DFT results

According to PET-MAD-S 1.6+D3(BJ) (machine-learned potential), tetragonal indium aluminum nitride InAlN2 [P4/mmm, No. 123] has a lowest ω_opt(Γ) (< 0 if imaginary) of -131.7 cm-1.
At the PET-OMat-S (machine-learned potential) level, monoclinic GeSi2C2Sn [Cm, No. 8] ((100)-plane biaxial strain: -1.5%) shows a V/N of 15.0 Å3/atom.
According to DFT-PBE, cubic iron nickel oxide FeNi2O4 [Fd-3m, No. 227] (remark: doubtful) has a lattice parameter a of 8.111 Å, a D_calc of 5.906 g/cc, a mean nearest-neighbor separation of 1.863 Å, a distance from oxygen to the closest atom in its first coordination shell of 1.809 Å and a maximum distance from O to its first-shell neighbors of 1.998 Å.
According to DFT-PBEsol, Ga5AlAs6 [R3] has a CBM effective mass of 0.05 m_0.
At the DFT-PBEsol level, tetragonal K3Cl2Br [I4/mmm, No. 139] (+1% axial strain in the [110] direction) shows an average strain perpendicular to the loading direction of -0.119 %.
According to MACE-MPA-0 (machine-learned potential), Zn4Se3S [Pm-3m] has a V/N of 18.6 Å3/atom.
According to DFT-PBE, orthorhombic Ru-Co-Pd-Ni compound RuCoPdNi [Pmmm, No. 47] ((001)-plane biaxial strain: -3%) (remark: doubtful) has an E_strained − E_unstrained of 24.27 meV per atom.
At the MACE-MPA-0 (machine-learned potential) level, hexagonal Ta6ZrSiC4 [P-6m2, No. 187] shows a V/N of 13.5 Å3/atom.
According to GFN1-xTB (tight binding), α-Si3N4 [P31c, No. 159] (uniaxial [11-20] strain of +2.4%, laterally clamped) (remark: doubtful) has a direction-averaged hole mass m_h (harmonic mean) of 2.361 m_0.
At the SevenNet-l3i5 (machine-learned potential) level, monoclinic indium gallium nitride InGaN2 [Cm, No. 8] shows a V/N of 13.8 Å3/atom.
According to DFT-PBEsol, monoclinic GeSi2 [C2/m, No. 12] (remark: doubtful) has a CBM effective mass of 0.28 m_0.
At the DFT-r2SCAN level, monoclinic Pd2Ni2SiGe3 [Pm, No. 6] shows an average DOS within approximately ±0.2 eV of the Fermi level of 0.308 states/eV per atom.
According to DFT-PBE, orthorhombic magnesium iron oxide MgFe2O4 [Cmcm, No. 63] has a max. atomic spin moment m_s of 3.495 Bohr magnetons. In experiments on MgFe2O4 (spinel, Fd-3m), the ordered moment is 3.89 μB (for Fe, Fe3+ on tetrahedral A site, 14 mol% Mg on A sites, neutron diffraction).
At the DFT-PBE level, La2O3 [P6/mmm] (-1% biaxial strain in the (0001) plane) shows a theoretical minimum direct energy gap of 1.895 eV. As measured, La2O3 (C-form, Ia-3) has an optical gap of 5.6 eV (film, onset of strong absorption, UV absorption edge).
According to DFT-PBE, tetragonal potassium gadolinium chromium oxide KGdCr2O6 [P4/mmm, No. 123] ((001)-plane biaxial strain: -3%) has a total magnetic moment per atom of 1.10 μB per atom.
According to DFT-PBE, rutile SnO2 (remark: doubtful) has a stiffness matrix element C12 of 141.7 GPa. Experimentally, it has a C12 of 177.2 GPa (cassiterite (rutile structure), 298 K).
At the DFT-PBE level, tetragonal zinc aluminum selenide ZnAl2Se4 [I-42m, No. 121] shows a D_calc of 4.186 g/cc, a mean nearest-neighbor separation of 2.442 Å, a lattice parameter a of 5.493 Å, a c lattice constant of 11.44 Å and a mean Al-site bond distance (CN = 4) of 2.434 Å. As measured, ZnAl2Se4 (I-4) has a density of 4.37 g/cm³ (direct experimental density, not x-ray).
At the DFT-r2SCAN level, orthorhombic Ga2AlAs2Sb [Imm2, No. 44] shows a ΔH_f of -0.38 eV/atom.
According to PBE+U, Rb2KNi2O4 [Cmcm] has a theoretical E_CBM − E_VBM over the mesh k-points only (may exceed the true E_g, taken as 0 if below 0.1 eV) of 1.49 eV.
At the DFT-PBEsol level, RhCo11 [Pmm2] (at 10 GPa) shows a lattice parameter a of 2.462 Å, a b-axis lattice constant of 11.82 Å, a c lattice constant of 4.238 Å, a D_calc of 10.11 g/cc and a mean nearest-neighbor separation of 2.399 Å.
According to DFT-PBE, trigonal WMoSSe3 [P3m1, No. 156] (+1% axial strain in the [11-20] direction) has a theoretical minimum direct energy gap of 0.965 eV.
According to DFT-HSE06, tetragonal aluminum vanadium oxide AlVO4 [P-421m, No. 113] has a theoretical energy band gap of 1.99 eV.
At the BLYP level, tetragonal copper selenide CuSe [P42/mmc, No. 131] shows an average DOS within approximately ±0.2 eV of the Fermi level of 0.344 states/eV per atom and an average band velocity magnitude at E_F of 7.466 10⁵ m/s.
According to DFT-PBE, α-CsPbI3 has a ΔH_f of -1.14 eV/atom. In experiments on CsPbI3 (Pnma), the formation enthalpy is -538.9 kJ/mol, or -1.117 eV/atom (solution calorimetry in DMSO).